Computed values

tetragonal CaHfAu2Sn4 in P4/mmm; PET-OMAD-S (machine-learned potential); C44 28.06 GPa
Ti2TaMoAl12 in P4/mmm; PET-OMat-S (machine-learned potential); C44 90.41 GPa; ν_VRH 0.212; polycrystalline longitudinal elastic wave velocity v_l 6.978 km s⁻¹; S-wave velocity of the polycrystalline material 4.217 km s⁻¹; Debye temperature (elastic) 554.9 K
CuAu-ordered Ga2AsSb; MACE-MPA-0 (machine-learned potential); C44 39.05 GPa; ν_VRH 0.271; empirically estimated Vickers hardness 4.145 GPa; polycrystalline longitudinal elastic wave velocity v_l 4.093 km s⁻¹; S-wave velocity of the polycrystalline material 2.293 km s⁻¹; Debye temperature (elastic) 254.1 K
LiRhAl2 in Fm-3m, on the lattice of LiRhGa2; PBEsol; C44 103.3 GPa; ν_VRH 0.284; polycrystalline longitudinal elastic wave velocity v_l 6.472 km s⁻¹; S-wave velocity of the polycrystalline material 3.555 km s⁻¹; Debye temperature (elastic) 496.3 K
tetragonal Ag2CuAl in I-4m2; EAM (force field); C44 53.48 GPa; ν_VRH 0.361
cubic Al4PAs3 in P-43m; optB88-vdW; C44 56.22 GPa; ν_VRH 0.243; empirically estimated Vickers hardness 6.627 GPa; polycrystalline longitudinal elastic wave velocity v_l 6.253 km s⁻¹; S-wave velocity of the polycrystalline material 3.642 km s⁻¹; Debye temperature (elastic) 424.1 K
trigonal HfTiN2 in P3m1; MACE-MPA-0 (machine-learned potential); C44 157.7 GPa; ν_VRH 0.269; polycrystalline longitudinal elastic wave velocity v_l 6.786 km s⁻¹; S-wave velocity of the polycrystalline material 3.816 km s⁻¹; Debye temperature (elastic) 574.2 K
rhombohedral Cd6Se5Te in R3; bond-order (force field); C44 15.04 GPa; ν_VRH 0.339; polycrystalline longitudinal elastic wave velocity v_l 3.326 km s⁻¹; S-wave velocity of the polycrystalline material 1.642 km s⁻¹; Debye temperature (elastic) 179.7 K
trigonal InGaAs2 in P3m1; PBEsol; C44 25.91 GPa; ν_VRH 0.280; empirically estimated Vickers hardness 4.688 GPa; polycrystalline longitudinal elastic wave velocity v_l 4.316 km s⁻¹; S-wave velocity of the polycrystalline material 2.385 km s⁻¹; Debye temperature (elastic) 269.0 K
trigonal Zn2STe in P3m1; SevenNet-0 (machine-learned potential); C44 11.62 GPa; ν_VRH 0.377; polycrystalline longitudinal elastic wave velocity v_l 3.783 km s⁻¹; S-wave velocity of the polycrystalline material 1.681 km s⁻¹; Debye temperature (elastic) 193.7 K
rhombohedral In3GaAl3Sb7 in R3m; MACE-MPA-0 (machine-learned potential); C44 17.62 GPa
rhombohedral Al4P2AsSb in R3m; GFN1-xTB (tight binding); C44 4.24 GPa; ν_VRH 0.414; empirically estimated Vickers hardness 1.922 GPa; polycrystalline longitudinal elastic wave velocity v_l 5.021 km s⁻¹; S-wave velocity of the polycrystalline material 1.926 km s⁻¹; Debye temperature (elastic) 231.5 K
cubic LiPb2ReO6 in Fm-3m; PBE; C44 51.23 GPa; ν_VRH 0.329; polycrystalline longitudinal elastic wave velocity v_l 3.971 km s⁻¹; S-wave velocity of the polycrystalline material 2.007 km s⁻¹; Debye temperature (elastic) 285.4 K
tetragonal SrAl2TiO6 in P4/mmm; MACE-MPA-0 (machine-learned potential); C44 89.59 GPa
K2HgZnAs2 in P-6m2; PBEsol; C44 12.90 GPa
trigonal CdZnSe2 in P3m1; Stillinger-Weber (force field); C44 24.48 GPa; ν_VRH 0.286; polycrystalline longitudinal elastic wave velocity v_l 4.250 km s⁻¹; S-wave velocity of the polycrystalline material 2.326 km s⁻¹; Debye temperature (elastic) 263.9 K
bcc tantalum; PBEsol; C44 77.14 GPa; melting point 3007 K; ν_VRH 0.349; polycrystalline longitudinal elastic wave velocity v_l 4.225 km s⁻¹; S-wave velocity of the polycrystalline material 2.036 km s⁻¹; Debye temperature (elastic) 261.4 K; vs experimental value: C44 = 82.5 GPa (single crystal, 293 K, adiabatic), melting point = 3000 °C (approximate), Poisson's ratio = 0.337, longitudinal speed of sound = 4.14 km/s, transverse speed of sound = 2.09 km/s, Debye temperature = 247 K (bcc, 0 K)
LiCdF3 in Pm-3m; LDA; C44 42.13 GPa; ν_VRH 0.308; polycrystalline longitudinal elastic wave velocity v_l 5.538 km s⁻¹; S-wave velocity of the polycrystalline material 2.916 km s⁻¹; Debye temperature (elastic) 460.9 K
HgSiNAs in P3m1, on the lattice of HgSiNP; PBE; C44 10.15 GPa; ν_VRH 0.390
trigonal In2AlAs3 in P3m1; PET-OMat-S (machine-learned potential); C44 25.87 GPa; ν_VRH 0.271; empirically estimated Vickers hardness 4.361 GPa; polycrystalline longitudinal elastic wave velocity v_l 4.354 km s⁻¹; S-wave velocity of the polycrystalline material 2.442 km s⁻¹; Debye temperature (elastic) 268.0 K
rhombohedral Ga7PSb6 in R3m; PET-OMat-S (machine-learned potential); C44 25.77 GPa; ν_VRH 0.241; empirically estimated Vickers hardness 4.391 GPa; polycrystalline longitudinal elastic wave velocity v_l 4.061 km s⁻¹; S-wave velocity of the polycrystalline material 2.372 km s⁻¹; Debye temperature (elastic) 255.8 K
MgZn4CuO6 in P3m1; MACE-MPA-0 (machine-learned potential); C44 29.53 GPa
body-centered cubic tungsten; rSCAN; C44 143.1 GPa; ν_VRH 0.294; polycrystalline longitudinal elastic wave velocity v_l 5.260 km s⁻¹; S-wave velocity of the polycrystalline material 2.840 km s⁻¹; Debye temperature (elastic) 376.8 K; vs experimental value: C44 = 160 GPa (bcc), Poisson's ratio = 0.278 (isotropic-solid value), longitudinal speed of sound = 5221 m/s, or 5.221 km/s (293 K, annealed), transverse speed of sound = 2.89 km/s (ultrasonic), Debye temperature = 400 K (compiled low-temperature limit)
Cd4Hg2SeTe5 in P3m1; MACE-MPA-0 (machine-learned potential); C44 10.40 GPa